- TiAu$_{2}$Al (Fm$\bar{3}$m): EAM (force field) mean atomic volume 18 A^3/atom
- Cu (Fm-3m), at 12 GPa: MACE-MPA-0 (machine-learned potential) mean atomic volume 11 A^3/atom [measured: Cu (Fm-3m) at ambient pressure: volume 11.79 Å³/atom (293 K, diffraction)]